First-principles data

## CeRh₂Si₂ in I4/mmm, #139
r²SCAN results
max. atomic-sphere spin moment m_s: 0.81 Bohr magnetons
experimental value: ordered moment = 1.5 μB (for Ce, at one third of the Néel temperature)